## La2ScSbTe6 [Cm]
r²SCAN+D3(BJ) results
theoretical density: 5.605 g/cm3
average distance from each atom to its closest neighbor: 2.962 Å
lattice parameter a: 21.07 Å
cell parameter along the b axis: 4.405 Å
c lattice constant: 7.772 Å
interaxial angle β in the conventional cell: 96.32 degrees

## Y2Si2CN6 [Immm, orthorhombic]
r2SCAN results
theoretical density: 3.104 g/cm3
average distance from each atom to its closest neighbor: 1.645 Å
lattice parameter a: 3.321 Å
cell parameter along the b axis: 5.867 Å
c lattice constant: 18.12 Å
C–neighbour distance averaged over the 2 closest atoms: 1.229 Å

## Li7Zn [Fm-3m]
r2SCAN results
theoretical density: 1.300 g/cm3
average distance from each atom to its closest neighbor: 2.952 Å
lattice parameter a: 8.349 Å
⟨d⟩ from the Li site to its 12 NNs: 2.952 Å

## BiHgRb2 [Cmcm, orthorhombic]
r2SCAN results
theoretical density: 5.716 g/cm3
average distance from each atom to its closest neighbor: 3.483 Å
lattice parameter a: 11.14 Å
cell parameter along the b axis: 9.108 Å
c lattice constant: 6.651 Å
⟨d⟩ from the Hg site to its 2 NNs: 3.135 Å

## Bi4Mg5Sr [P-3m1, trigonal]
r2SCAN results
theoretical density: 5.806 g/cm3
average distance from each atom to its closest neighbor: 2.995 Å
lattice parameter a: 4.735 Å
c lattice constant: 15.39 Å
mean distance between the Bi site and its first-shell neighbors: 3.002 Å

## Na4TlI5 [Immm]
HSE06 results
theoretical density: 4.222 g/cm3
average distance from each atom to its closest neighbor: 3.247 Å
lattice parameter a: 4.640 Å
cell parameter along the b axis: 6.716 Å
c lattice constant: 23.50 Å
⟨d⟩ from the Tl site to its 6 NNs: 3.445 Å

## Ca2AuN [R-3m]
HSE06 results
theoretical density: 5.869 g/cm3
average distance from each atom to its closest neighbor: 2.617 Å
lattice parameter a: 3.643 Å
c lattice constant: 21.50 Å
⟨d⟩ from the Ca site to its 3 NNs: 2.437 Å

## Cr2Ti [Fd-3m, cubic], +3% biaxial strain in the (001) plane
r2SCAN results
theoretical density: 6.192 g/cm3
average distance from each atom to its closest neighbor: 2.529 Å
shortest Cr–neighbor distance in the first coordination shell: 2.410 Å
largest Cr–ligand distance in the first coordination shell: 2.485 Å
perpendicular strain ε_⊥ along the (001) normal: -3.315 %

## PtPd5 [P4/mmm, tetragonal]
PBEsol results
theoretical density: 13.77 g/cm3
average distance from each atom to its closest neighbor: 2.738 Å
lattice parameter a: 2.752 Å
c lattice constant: 11.57 Å
⟨d⟩ from the Pt site to its 12 NNs: 2.747 Å

## Au2RbK2CsP2 [Pm, monoclinic]
r2SCAN results
theoretical density: 5.047 g/cm3
average distance from each atom to its closest neighbor: 2.911 Å
lattice parameter a: 6.289 Å
cell parameter along the b axis: 6.424 Å
c lattice constant: 6.418 Å
interaxial angle β in the conventional cell: 107.3 degrees

## HgTe [Pmmn, orthorhombic]
PBEsol results
theoretical density: 7.257 g/cm3
average distance from each atom to its closest neighbor: 2.790 Å
lattice parameter a: 4.601 Å
cell parameter along the b axis: 14.44 Å
c lattice constant: 6.783 Å
⟨d⟩ from the Te site to its 4 NNs: 2.851 Å
lab value: HgTe (coloradoite, F-43m): density 8.0855 g/cm³ (X-ray)

## Zn2Mg2La [C2/m, monoclinic]
PBEsol results
theoretical density: 4.619 g/cm3
average distance from each atom to its closest neighbor: 2.712 Å
lattice parameter a: 11.45 Å
cell parameter along the b axis: 3.877 Å
c lattice constant: 5.306 Å
interaxial angle β in the conventional cell: 103.7 degrees

## Na2BeSiSe4 [I-4, tetragonal]
r2SCAN results
theoretical density: 3.527 g/cm3
average distance from each atom to its closest neighbor: 2.414 Å
lattice parameter a: 6.499 Å
c lattice constant: 8.894 Å
Na–neighbour distance averaged over the 4 closest atoms: 2.905 Å

## SnYRbBr6 [P312, trigonal]
r2SCAN results
theoretical density: 3.549 g/cm3
average distance from each atom to its closest neighbor: 2.898 Å
lattice parameter a: 7.541 Å
c lattice constant: 7.338 Å
⟨d⟩ from the Y site to its 6 NNs: 2.807 Å

## TaBiSr2O6 [Fm-3m, cubic]
HSE06 results
theoretical density: 7.160 g/cm3
average distance from each atom to its closest neighbor: 2.209 Å
lattice parameter a: 8.496 Å
⟨d⟩ from the Bi site to its 6 NNs: 2.277 Å

## CuAlS2 [P63/mmc]
r2SCAN results
theoretical density: 3.470 g/cm3
average distance from each atom to its closest neighbor: 2.202 Å
lattice parameter a: 3.538 Å
c lattice constant: 13.66 Å
⟨d⟩ from the S site to its 4 NNs: 2.342 Å
lab value: CuAlS2 (chalcopyrite, I-42d): density 3.47 g/cm³

## Mg3NiO4 [Pm-3m], -3% uniaxial strain along [110]
HSE06 results
theoretical density: 4.497 g/cm3
average distance from each atom to its closest neighbor: 2.069 Å
shortest Mg–neighbor distance in the first coordination shell: 2.069 Å
largest Mg–ligand distance in the first coordination shell: 2.111 Å
average lateral strain: 0.629 %

## Zr3ScC [Pm-3m, cubic]
r2SCAN results
theoretical density: 5.488 g/cm3
average distance from each atom to its closest neighbor: 2.513 Å
lattice parameter a: 4.642 Å
⟨d⟩ from the C site to its 6 NNs: 2.321 Å

## Hg3Sn2Se4Te [R3m]
r2SCAN results
theoretical density: 8.221 g/cm3
lattice parameter a: 4.204 Å
c lattice constant: 50.78 Å
⟨d⟩ from the Hg site to its 6 NNs: 2.963 Å

## Bi2Na3SbTe6 [C2/m, monoclinic]
r2SCAN results
theoretical density: 5.832 g/cm3
average distance from each atom to its closest neighbor: 3.142 Å
lattice parameter a: 7.719 Å
cell parameter along the b axis: 13.37 Å
c lattice constant: 8.008 Å
interaxial angle β in the conventional cell: 108.7 degrees

## LaAuSb2 [P4/nmm]
r2SCAN results
theoretical density: 9.070 g/cm3
average distance from each atom to its closest neighbor: 3.034 Å
lattice parameter a: 4.447 Å
c lattice constant: 10.73 Å
⟨d⟩ from the Au site to its 4 NNs: 2.855 Å
lab value: a = 4.434, c = 10.472 Å (tetragonal ZrCuSi2 type, powder XRD)

## Ba2Y2Li3Ag [I4mm]
r2SCAN results
theoretical density: 3.845 g/cm3
average distance from each atom to its closest neighbor: 3.269 Å
lattice parameter a: 5.517 Å
c lattice constant: 16.49 Å
Ag–neighbour distance averaged over the 5 closest atoms: 3.127 Å
Li–neighbour distance averaged over the 5 closest atoms: 3.297 Å

## ordered PbS0.5Se0.5 [P-4m2, tetragonal]
r2SCAN results
theoretical density: 5.750 g/cm3
average distance from each atom to its closest neighbor: 2.897 Å
lattice parameter a: 4.783 Å
c lattice constant: 13.27 Å
⟨d⟩ from the Pb site to its 4 NNs: 2.911 Å

## ordered YTe0.5S0.5 [R3m, rhombohedral]
PBEsol results
theoretical density: 5.848 g/cm3
average distance from each atom to its closest neighbor: 2.799 Å
lattice parameter a: 3.963 Å
c lattice constant: 21.14 Å
⟨d⟩ from the Y site to its 6 NNs: 2.897 Å

## Rb2P3N3 [Fmmm, orthorhombic]
r2SCAN results
theoretical density: 2.497 g/cm3
average distance from each atom to its closest neighbor: 1.985 Å
lattice parameter a: 7.720 Å
cell parameter along the b axis: 9.536 Å
c lattice constant: 11.05 Å
mean shortest distance from N to any other atom: 1.534 Å

## AgPdRhTa [Pmmm, orthorhombic]
r2SCAN results
theoretical density: 13.29 g/cm3
average distance from each atom to its closest neighbor: 2.695 Å
lattice parameter a: 3.657 Å
cell parameter along the b axis: 3.959 Å
c lattice constant: 4.300 Å
⟨d⟩ from the Ta site to its 12 NNs: 2.813 Å

## Tl4H2SeSBr2 [Pm]
r2SCAN results
theoretical density: 6.516 g/cm3
average distance from each atom to its closest neighbor: 2.426 Å
lattice parameter a: 6.611 Å
cell parameter along the b axis: 4.741 Å
c lattice constant: 9.410 Å
interaxial angle β in the conventional cell: 109.6 degrees

## InNiPdAl [F-43m, cubic]
r2SCAN results
theoretical density: 8.616 g/cm3
average distance from each atom to its closest neighbor: 2.678 Å
lattice parameter a: 6.185 Å
⟨d⟩ from the Al site to its 8 NNs: 2.678 Å

## NiAs-type BaO [P63/mmc], started as P63/mmc
r2SCAN results
theoretical density: 6.197 g/cm3
average distance from each atom to its closest neighbor: 2.742 Å
lattice parameter a: 3.787 Å
c lattice constant: 6.617 Å
shortest interatomic distance involving Ba: 2.742 Å
lab value: BaO (halite, Fm-3m): density 6.09 g/cm³ (calculated from molar volume)

## Nb3Ru4Al [I4/mmm]
r2SCAN results
theoretical density: 9.744 g/cm3
average distance from each atom to its closest neighbor: 2.670 Å
lattice parameter a: 4.356 Å
c lattice constant: 12.75 Å
⟨d⟩ from the Al site to its 14 NNs: 2.846 Å

## NbO [R-3m, rhombohedral]
r2SCAN results
theoretical density: 8.323 g/cm3
average distance from each atom to its closest neighbor: 2.269 Å
lattice parameter a: 2.815 Å
c lattice constant: 9.498 Å
⟨d⟩ from the Nb site to its 6 NNs: 2.269 Å
lab value: NbO (Pm-3m): density 7.3 g/cm³ (X-ray)

## MgSrO2 [P4/mmm, tetragonal]
HSE06 results
theoretical density: 4.309 g/cm3
average distance from each atom to its closest neighbor: 2.392 Å
lattice parameter a: 3.405 Å
c lattice constant: 4.784 Å
⟨d⟩ from the Mg site to its 6 NNs: 2.402 Å